Simulation summary

We ran TM on B8P6SbAs in Amm2, orthorhombic (-1.2% uniaxial strain along [001]) and found that its hole eff. mass (directional harmonic avg.) is 0.299 m₀.

When scheelite HfGeO4 (-1.2% biaxial strain in the (110) plane) is calculated with PBEsol, the median optical transition energy is 9.343 eV, the total energy per atom referenced to zero strain is 3.537 meV atom⁻¹ and the half-trace of the in-plane stress tensor (compression negative) is -4.315 GPa.

When Mg2Y3 in P4/mmm, tetragonal (at 4.5 GPa) is calculated with r2SCAN, the reflectance R at λ = 589 nm is 52.34 %, the refractive index at 589 nm is 2.947, the extinction coefficient κ (λ = 589 nm) is 3.025 and the extinction coefficient κ (λ = 193 nm) is 1.585.

We ran evGW0@r2SCAN on CTe2 in Pbcn, orthorhombic and found that its calculated energy band gap is 2.49 eV.

We ran SevenNet-l3i5 (machine-learned potential) on Sr3Ga2Cu2O5Se2 in I4/mmm, tetragonal (+1% uniaxial strain along [100]) and found that its total energy per atom referenced to zero strain is 0.366 meV atom⁻¹ and its longitudinal stress in uniaxial tension (+) or compression (−) is 0.765 GPa.

When Ga6AsP5 in C222 (-0.8% uniaxial strain along [010]) is calculated with PBEsol, the cell volume per atom is 20.4 Å³ per atom.

When Y2PbC in P63/mmc, hexagonal is calculated with HSE06, the DOS within ~0.2 eV of EF is 0.352 states/eV per atom, the G_Hill is 52.09 GPa, the isotropic Young's modulus in the Voigt–Reuss–Hill (VRH) scheme is 128.3 GPa, the stiffness matrix element C11 is 160.1 GPa, the stiffness matrix element C12 is 47.12 GPa and the stiffness matrix element C13 is 37.56 GPa.

We ran vdW-DF-C09 on Ni3PtAg5 in Imm2, orthorhombic (spins alternating (100) planes) (remark: doubtful: it includes the strain energy of another functional's geometry) and found that its E − E(FM start) is 3.26 meV per Ni atom.

We ran HSE06 on ordered Sn0.5Ge2.5N4 in F-43m, cubic and found that its me* is 0.20 m₀.

When Ga2AlB2As5 in Cm is calculated with B3PW91, the calculated energy band gap is 1.64 eV.

We ran HSE06 on cubic double perovskite Ba2UZnO6 (remark: doubtful) and found that its hole eff. mass (directional harmonic avg.) is 1.180 m₀.

We ran HSE06 on Sr5O4Se in C2/m and found that its cell volume per atom is 20.5 Å³ per atom.

When Cu3Mg in Pm-3m is calculated with SevenNet-0 (machine-learned potential), the cell volume per atom is 13.3 Å³ per atom.

When K2SnH5F in I4mm, tetragonal is calculated with SevenNet-0 (machine-learned potential), the stiffness matrix element C44 is 11.20 GPa, the Hill-averaged Poisson ratio is 0.271, the longitudinal acoustic velocity (polycrystalline average) is 3.193 km/s, the transverse sound velocity vt of the polycrystalline aggregate is 1.789 km/s and the elastic Debye temperature θD is 232.7 K.

When SrNa2S2 in P-3m1, trigonal (on the lattice of SrAg2S2) is calculated with r2SCAN, the calculated energy band gap is 3.93 eV.

When MnFe3Co2Ni2 in Amm2, orthorhombic (at 20 GPa) is calculated with r2SCAN, the net magnetic moment μ is 1.91 μ_B/atom.

We ran HSE06 on chalcopyrite AgGaS2 in I-42d, tetragonal (+3.6% biaxial strain in the (100) plane) and found that its onset energy of strong light absorption (abs. coeff. 10/μm) is 3.415 eV, its reflectance R at λ = 589 nm is 20.18 %, its refractive index at 589 nm is 2.631, its extinction coefficient κ (λ = 589 nm) is 0.004, its refractive index at 193 nm is 2.520 and its extinction coefficient κ (λ = 193 nm) is 1.332. In the lab, unstrained AgGaS2 (chalcopyrite, I-42d) shows a refractive index of 2.32.

When rock-salt HgS in Fm-3m, cubic is calculated with AM05, the cell volume per atom is 20.4 Å³ per atom. In experiments on HgS (F-43m), the volume is 25.05 Å³/atom (diffraction).

We ran HISS on infinite-layer SrCuO2 in P4/mmm (+1.5% uniaxial strain along [001], other dimensions held) and found that its calculated energy band gap is 0.00 eV. Experimentally, SrCuO2 (Cmcm) has an optical gap of 1.42 eV (roughly, for light polarised along the Cu–O chains, at 300 K, by optical absorption and photoreflectance, on a single crystal).

When Pb2Hf2ZrO8 in C2/m, monoclinic (at 20 GPa) is calculated with PBEsol (remark: doubtful), the hole eff. mass (directional harmonic avg.) is 0.754 m₀.

When YMn2GeSi in I4mm, tetragonal is calculated with r2SCAN, the calculated energy band gap is 0.00 eV.

When Y4H11F in Cm, monoclinic is calculated with PET-MAD-S 1.6 (machine-learned potential), the enthalpy of formation is -0.98 eV per atom.

When TiMo3SSe7 in Cm, monoclinic (at 4 GPa) is calculated with r2SCAN+D3(BJ), the unit-cell parameter a is 25.05 Å, the lattice constant b is 3.276 Å, the unit cell dimension c is 5.710 Å, the density is 6.700 g/cm3, the mean nearest-neighbour distance is 2.478 Å and the shortest Se–neighbor distance in the first coordination shell is 2.505 Å.

When Pt3Ni4 in R3, rhombohedral is calculated with HSE06, the calculated energy band gap is 0.00 eV.